r2SCAN+rVV10, against HSE06's band edges gives the point defect H_i in tetragonal HgBeTe2 [I-42d, #122] a depth of the donor charge transition level from the CBM of 0.96 eV, an acceptor charge transition level referenced to the VBM of 0.94 eV, an ionisation energy of the defect's deepest level with respect to the closer band edge of 0.94 eV and an E_f(H_i⁺, E_F = E_VBM) of 1.11 eV. r2SCAN+rVV10 predicts that LaNbO4 [P21/c] has a calculated density of 5.84 g/cm^3 and a cohesive energy of 7.11 eV/atom. Experimentally, LaNbO4 (monoclinic, C2/c) has a density of 5.906 g/cm³ (powder, X-ray density, XRD unit cell). r²SCAN gives hexagonal Co4OsPt3 [P-6m2, #187] an incompressibility of 253 GPa. r²SCAN gives cubic Ag2MoO4 a cell volume per atom of 14.3 Å³/atom. When it is measured, the volume is 14.45 Å³/atom (298 K, diffraction). r²SCAN gives Ba2GaNbO6 [P63/mmc] a cell volume per atom of 13.5 Å³/atom. r²SCAN predicts that monoclinic Fe2Pd5Pt2 [C2/m, #12] has a maximum local magnetic moment of 3.45 μ_B, a spontaneous magnetization of 0.81 T, an unsigned degree of spin polarisation at E_F of 59 % and an energetic preference for ferromagnetism over the lowest-lying alternative ordering of 51.7 meV per magnetic atom. r²SCAN gives monoclinic Ti8O15 [C2/m, #12] a heat of formation of -3.26 eV/atom. In experiments on Ti8O15 (P-1), the formation enthalpy is -7105 kJ/mol (298 K). r²SCAN predicts that the (110) surface of Ba3PbN [Pm-3m] has a WF of 1.92 eV. r2SCAN+U gives rhombohedral NiAl2TiO6 [R3, #146] a heat of formation of -2.91 eV/atom. r2SCANh gives Cd2SnSiAs4 [I-4] a magnetization M of 0.00 μB/atom. r²SCAN gives tetragonal Hf7Hg2H [I4/mmm, #139] a shear modulus of 47 GPa and a Young's modulus of 123 GPa. r²SCAN predicts that Zr3In2N2 [R-3m] (no spin) has a heat of formation of -1.18 eV/atom.